Calculations on Ag6Cs12F19 (P1, No. 1) with HSE06 yield a site magnetic moment (max.) of 0.58 μB and a saturation magnetisation μ_0M_s of 0.01 T.
Calculations on La4Ni3O11Sr2 (Immm, No. 71) with r²SCAN+U yield a site magnetic moment (max.) of 1.55 μB, a saturation magnetisation μ_0M_s of 0.00 T and a FM stabilisation energy against the most favourable competing order of -119 meV per magnetic atom.
With r²SCAN+U, we obtain for MnZrNb2O8 (P2) a site magnetic moment (max.) of 4.19 μB, a saturation magnetisation μ_0M_s of 0.00 T and a FM stabilisation energy against the most favourable competing order of -3 meV per magnetic atom.
Calculations on AuBr5Fr2 (P4/mmm, No. 123) with r2SCAN (remark: the magnetic order is undecided) yield a site magnetic moment (max.) of 0.13 μB, a saturation magnetisation μ_0M_s of 0.00 T, a magnitude of the spin polarisation of the Fermi-level density of states of 0.0 % and a FM stabilisation energy against the most favourable competing order of -4 meV per magnetic atom.
Calculations on lead iron tantalate (R3m, No. 160) with r²SCAN+U yield a site magnetic moment (max.) of 3.97 μB, a saturation magnetisation μ_0M_s of 0.00 T and a FM stabilisation energy against the most favourable competing order of -155 meV per magnetic atom. As measured, Pb2FeTaO6 (alloy, R3m) has an ordered moment of 3.08 μB (for Fe, 10 K, neutron powder diffraction).
Calculations on F10FeMn3 (P-1, No. 2) with PBE yield a site magnetic moment (max.) of 3.84 μB, a saturation magnetisation μ_0M_s of 0.55 T and a FM stabilisation energy against the most favourable competing order of -98 meV per magnetic atom.
Calculations on CoFe5Pd2 (R-3m, No. 166) with r2SCAN yield a site magnetic moment (max.) of 3.22 μB, a saturation magnetisation μ_0M_s of 2.02 T, a magnitude of the spin polarisation of the Fermi-level density of states of 68 % and a FM stabilisation energy against the most favourable competing order of 127.8 meV per magnetic atom.
Calculations on FeNa2O3 (Fddd, No. 70) with r²SCAN+U yield a site magnetic moment (max.) of 3.25 μB, a saturation magnetisation μ_0M_s of 0.00 T and a FM stabilisation energy against the most favourable competing order of -71 meV per magnetic atom.
Calculations on Fe5La2Ni12 (P6_3/mmc, No. 194) with r2SCAN yield a site magnetic moment (max.) of 2.89 μB, a saturation magnetisation μ_0M_s of 0.92 T, a magnitude of the spin polarisation of the Fermi-level density of states of 60 % and a FM stabilisation energy against the most favourable competing order of 53 meV per magnetic atom.
Calculations on KO8P2W (C2/m, No. 12) with r2SCAN yield a site magnetic moment (max.) of 0.44 μB, a saturation magnetisation μ_0M_s of 0.07 T and a FM stabilisation energy against the most favourable competing order of 0.0 meV per magnetic atom.
Calculations on CuO3Pb (Cc, No. 9) with r2SCAN yield a site magnetic moment (max.) of 0.63 μB, a saturation magnetisation μ_0M_s of 0.00 T, a magnitude of the spin polarisation of the Fermi-level density of states of 0.0 % and a FM stabilisation energy against the most favourable competing order of -31 meV per magnetic atom.
With PBE+U, we obtain for LiMgFeF6 (P42nm) a site magnetic moment (max.) of 4.04 μB, a saturation magnetisation μ_0M_s of 0.00 T and a FM stabilisation energy against the most favourable competing order of -1 meV per magnetic atom.
Calculations on AsCl5MgMn3 (P2_1/m, No. 11) with r²SCAN+U+rVV10 yield a site magnetic moment (max.) of 4.45 μB, a saturation magnetisation μ_0M_s of 0.00 T and a FM stabilisation energy against the most favourable competing order of -65 meV per magnetic atom.
With r²SCAN+rVV10, we obtain for AgCl5Fe (P2_1/m, No. 11) (remark: the magnetic order is undecided) a site magnetic moment (max.) of 3.71 μB, a saturation magnetisation μ_0M_s of 0.24 T and a FM stabilisation energy against the most favourable competing order of 1 meV per magnetic atom.
Calculations on nickel titanium (I4/mmm, No. 139) with r2SCAN yield a site magnetic moment (max.) of 0.95 μB, a saturation magnetisation μ_0M_s of 0.00 T, a magnitude of the spin polarisation of the Fermi-level density of states of 0.0 % and a FM stabilisation energy against the most favourable competing order of -17 meV per magnetic atom.
Calculations on FePd4P (Cmcm) with r2SCAN (remark: the magnetic order is undecided) yield a site magnetic moment (max.) of 3.45 μB, a saturation magnetisation μ_0M_s of 0.51 T, a magnitude of the spin polarisation of the Fermi-level density of states of 32 % and a FM stabilisation energy against the most favourable competing order of 0.0 meV per magnetic atom.
With r2SCAN, we obtain for CoFeO4V (Imma, No. 74) a site magnetic moment (max.) of 3.51 μB and a saturation magnetisation μ_0M_s of 0.00 T.
With r²SCAN+rVV10, we obtain for RbRu2O5F (Cm) a site magnetic moment (max.) of 1.19 μB, a saturation magnetisation μ_0M_s of 0.00 T and a FM stabilisation energy against the most favourable competing order of -201 meV per magnetic atom.
With r²SCAN+U+rVV10, we obtain for titanium monochloride (C2/m, No. 12) a site magnetic moment (max.) of 1.08 μB, a saturation magnetisation μ_0M_s of 0.00 T and a magnitude of the spin polarisation of the Fermi-level density of states of 0.0 %.
With r2SCAN, we obtain for CoO2 (Pbcn) a site magnetic moment (max.) of 0.45 μB, a saturation magnetisation μ_0M_s of 0.46 T, a magnitude of the spin polarisation of the Fermi-level density of states of 100 % and a FM stabilisation energy against the most favourable competing order of 45 meV per magnetic atom.
With r2SCAN, we obtain for ordered MnSb0.5As0.5 (P-6m2, No. 187) a site magnetic moment (max.) of 3.84 μB, a saturation magnetisation μ_0M_s of 1.11 T, a magnitude of the spin polarisation of the Fermi-level density of states of 5 % and a FM stabilisation energy against the most favourable competing order of 66 meV per magnetic atom.
Calculations on Np2O2Te (I4/mmm, No. 139) with PBE yield a site magnetic moment (max.) of 3.23 μB, a saturation magnetisation μ_0M_s of 0.95 T, a magnitude of the spin polarisation of the Fermi-level density of states of 100 % and a FM stabilisation energy against the most favourable competing order of 52 meV per magnetic atom.
Calculations on barium nickel fluoride (Cmc2_1, No. 36) with r²SCAN+U yield a site magnetic moment (max.) of 1.73 μB, a saturation magnetisation μ_0M_s of 0.00 T and a FM stabilisation energy against the most favourable competing order of -30 meV per magnetic atom. Experimentally, BaNiF4 (Cmc21) has an ordered moment of 2 μB (for Ni, approximate, moments along b).
Calculations on double perovskite NiO6RuY2 with r²SCAN+U yield a site magnetic moment (max.) of 1.64 μB, a saturation magnetisation μ_0M_s of 0.00 T and a FM stabilisation energy against the most favourable competing order of -34 meV per magnetic atom.
With r²SCAN+U, we obtain for BeCoO2 (I-42d, No. 122) a site magnetic moment (max.) of 2.44 μB, a saturation magnetisation μ_0M_s of 0.00 T and a FM stabilisation energy against the most favourable competing order of -75 meV per magnetic atom.
Calculations on AsCrLi (P4/nmm, No. 129) with r2SCAN yield a site magnetic moment (max.) of 3.22 μB, a saturation magnetisation μ_0M_s of 0.00 T, a magnitude of the spin polarisation of the Fermi-level density of states of 0.0 % and a FM stabilisation energy against the most favourable competing order of -33 meV per magnetic atom.
Calculations on Cr3NaO8 (C2/m, No. 12) with r2SCAN yield a site magnetic moment (max.) of 2.24 μB, a saturation magnetisation μ_0M_s of 0.00 T and a FM stabilisation energy against the most favourable competing order of -10 meV per magnetic atom.
Calculations on Fe2O6S (R3m, No. 160) with r²SCAN+U yield a site magnetic moment (max.) of 3.83 μB, a saturation magnetisation μ_0M_s of 0.00 T and a FM stabilisation energy against the most favourable competing order of -203 meV per magnetic atom.
With r2SCAN, we obtain for CdCr2Te4 (Fd-3m, No. 227) a site magnetic moment (max.) of 3.18 μB, a saturation magnetisation μ_0M_s of 0.35 T and a FM stabilisation energy against the most favourable competing order of 18 meV per magnetic atom.
Calculations on CrTcF7 (Cmmm) with r²SCAN+U yield a site magnetic moment (max.) of 2.24 μB, a saturation magnetisation μ_0M_s of 0.00 T and a FM stabilisation energy against the most favourable competing order of -43 meV per magnetic atom.
With r²SCAN+rVV10, we obtain for CuFe2NaS4 (Cm, No. 8) a site magnetic moment (max.) of 3.33 μB, a saturation magnetisation μ_0M_s of 0.00 T and a FM stabilisation energy against the most favourable competing order of -441.1 meV per magnetic atom.
Calculations on BaCrLa2S5 (I4/mcm, No. 140) with PBE yield a site magnetic moment (max.) of 2.82 μB, a saturation magnetisation μ_0M_s of 0.00 T, a magnitude of the spin polarisation of the Fermi-level density of states of 0.0 % and a FM stabilisation energy against the most favourable competing order of -35 meV per magnetic atom.